When hexagonal HfMoS$_4$ (space group P$\bar{6}$m2, No. 187) (-0.5% (0001) biaxial strain) is calculated with PBE+D3(BJ), the energy relative to the unstrained structure is 0.810 meV atom⁻¹ and the mean biaxial stress (tension positive) is -1.207 GPa.
When tetragonal Pb$_2$ZrNbO$_6$ (space group P4/mmm, No. 123) (uniaxial strain ∥ [001]: +3%) is calculated with DFT (PBE), the mean density of states in a window of roughly ±0.2 eV centred on E$_F$ is 0.363 states/eV per atom, the energy relative to the unstrained structure is 8.717 meV atom⁻¹ and the uniaxial stress (tension positive) is 6.435 GPa.
We ran r2SCAN meta-GGA on orthorhombic ZrTi$_2$O$_6$ (space group C222, No. 21) (pressure: 1.5 GPa) and found that its V/N is 21.0 Å³ per atom.
We ran DFT-LDA on tetragonal SnPbSi$_2$Ge$_4$ (space group I$\bar{4}$, No. 82) and found that its V/N is 23.9 Å³ per atom.
We ran HSEsol on a 2D sheet of ZrSnSSe$_3$ (remark: doubtful: the step to a band edge, which was taken from another method's bands, may not hold here) and found that its VBM depth below vacuum is 6.32 eV.
When orthorhombic LiAgB$_2$C$_2$ (space group Imm2, No. 44) is calculated with SCAN (remark: doubtful: it includes the strain energy of another functional's geometry), the formation energy from the elements is -0.02 eV/atom.
When orthorhombic tridymite (SiO$_2$) (space group C222$_1$, No. 20) (+1.5% (001) biaxial strain) is calculated with Vashishta (force field), the V/N is 14.8 Å³ per atom. Measurements on unstrained SiO2 (C2221) find a volume of 15.08 Å³/atom (diffraction).
We ran DFT-LDA on Ge2Si5C5 (space group P3m1) (at 1 GPa) and found that its mean density of states in a window of roughly ±0.4 eV centred on E$_F$ is 0.207 states/eV per atom.
When hexagonal MoCrB$_4$ (space group P6/mmm, No. 191) is calculated with rSCAN, the computed band-gap energy is 0.00 eV.
When orthorhombic BaAg$_2$SnSe$_4$ (space group I222, No. 23) (uniaxial strain ∥ [001]: -1.5%) is calculated with DFT (PBE), the energy relative to the unstrained structure is 0.580 meV atom⁻¹ and the uniaxial stress (tension positive) is -0.400 GPa.
When MnB2ZrO6 (space group R-3) is calculated with MACE-MPA-0 (machine-learned potential), the lowest ω$_{opt}$(Γ) (< 0 if imaginary) is 135.5 1/cm.
When PbCdSeTe (space group R3m) (-0.8% uniaxial strain along [0001]) is calculated with DFT (PBEsol) (remark: without LO-TO splitting), the highest phonon wavenumber at q = 0 (without LO–TO splitting) is 131 1/cm.
We ran PBE+D3(BJ) on Ag7In3 (space group P3m1) (-0.75% biaxial strain in the (0001) plane) and found that its computed band-gap energy is 0.00 eV.
We ran DFT (PBEsol) on monoclinic MnFeCo$_2$ (space group P2/m, No. 10) and found that its a-axis lattice constant is 2.429 Å, its unit cell dimension b is 3.949 Å, its unit cell dimension c is 4.614 Å, its ρ is 8.688 g/cm^3, its mean nearest-neighbour (NN) spacing is 2.409 Å and its cell angle beta (conventional cell) is 99.15 degrees.
We ran DFT (PBE) on MoTaN2 (space group P-6m2) (remark: without LO-TO splitting) and found that its highest phonon wavenumber at q = 0 (without LO–TO splitting) is 594 1/cm.
When monoclinic Pd$_3$As$_2$Se$_2$ (space group C2/m, No. 12) (+5.4% shear deformation between [010] and [001]) is calculated with optB88-vdW, the mean density of states in a window of roughly ±0.4 eV centred on E$_F$ is 0.380 states/eV per atom.
When trigonal Hf$_3$W$_3$Al$_2$C$_4$ (space group P$\bar{3}$m1, No. 164) is calculated with PET-OMat-S (machine-learned potential), the elastic stiffness constant C$_{44}$ is 141.9 GPa.
When Co (space group Fm-3m) is calculated with DFT (PBE), the V/N is 10.9 Å³ per atom. In the lab, Co (Fm-3m) shows a volume of 11.17 Å³/atom (diffraction).
When rhombohedral Ge$_3$Si$_{11}$ (space group R3m, No. 160) is calculated with revTPSS (remark: doubtful: the gap is so narrow that the bands may be inverted), the hole effective mass (harmonic mean over directions) is 0.202 mₑ.
We ran DFT (PBEsol) on monoclinic PtNiGeSi (space group Pm, No. 6) (-2% (100) biaxial strain) and found that its computed band-gap energy is 0.00 eV.
When trigonal Zr$_4$Al$_2$CN (space group P$\bar{3}$m1, No. 164) is calculated with PET-OMAD-S (machine-learned potential), the V/N is 16.5 Å³ per atom.
We ran r2SCAN meta-GGA on rhombohedral TaAl$_5$ (space group R$\bar{3}$c, No. 167) and found that its mean density of states in a window of roughly ±0.4 eV centred on E$_F$ is 0.251 states/eV per atom.
When monoclinic GaLuO$_3$ (space group C2/m, No. 12) is calculated with HSE06@PBE, the computed smallest direct gap is 4.681 eV.
We ran PBE+D3(BJ) on AuBiH4 (space group Cmmm) (at 1.5 GPa) (remark: doubtful) and found that its a-axis lattice constant is 6.427 Å, its unit cell dimension b is 6.991 Å, its unit cell dimension c is 3.236 Å, its ρ is 9.365 g/cm^3, its mean nearest-neighbour (NN) spacing is 1.876 Å and its ΔV/V is -4.182 %.
We ran r2SCAN meta-GGA on tetragonal BaPbNb$_2$O$_6$ (space group P4/mmm, No. 123) and found that its V/N is 13.6 Å³ per atom.
When tetragonal Ba$_3$Zr$_2$S$_4$Te$_3$ (space group I4mm, No. 107) (pressure: 4 GPa) is calculated with DFT (PBE), the V/N is 29.6 Å³ per atom.
We ran CHGNet 0.3.0 (machine-learned potential) on Hf2MoTiO8 (space group P-42m) and found that its lowest ω$_{opt}$(Γ) (< 0 if imaginary) is 82.55 1/cm.
We ran MACE-MPA-0 (machine-learned potential) on cubic Cu$_4$Zn$_4$AsP$_3$ (space group P$\bar{4}$3m, No. 215) and found that its formation energy from the elements is -0.06 eV/atom.
We ran CHGNet 0.3.0 (machine-learned potential) on trigonal Li$_2$MnF$_6$ (space group P$\bar{3}$1c, No. 163) and found that its total energy with respect to the P$\bar{3}$m1 structure is -8.64 meV atom⁻¹.
When ilmenite NaNbO$_3$ is calculated with MACE-MPA-0 (machine-learned potential), the elastic stiffness constant C$_{44}$ is 23.17 GPa, the ν$_{VRH}$ is 0.277, the polycrystalline longitudinal elastic wave velocity v$_l$ is 5.358 km s⁻¹, the transverse acoustic velocity v$_T$ in polycrystalline form is 2.974 km s⁻¹ and the elastic Debye temperature θ$_D$ is 414.0 K.
We ran DFT (PBE) on Pb3Si2C3 (space group Amm2) and found that its lowest ω$_{opt}$(Γ) (< 0 if imaginary) is -109.3 1/cm.
When tetragonal Ba$_2$LiGaO$_4$ (space group P4/mmm, No. 123) is calculated with SevenNet-0 (machine-learned potential) (remark: without LO-TO splitting), the highest phonon wavenumber at q = 0 (without LO–TO splitting) is 821 1/cm.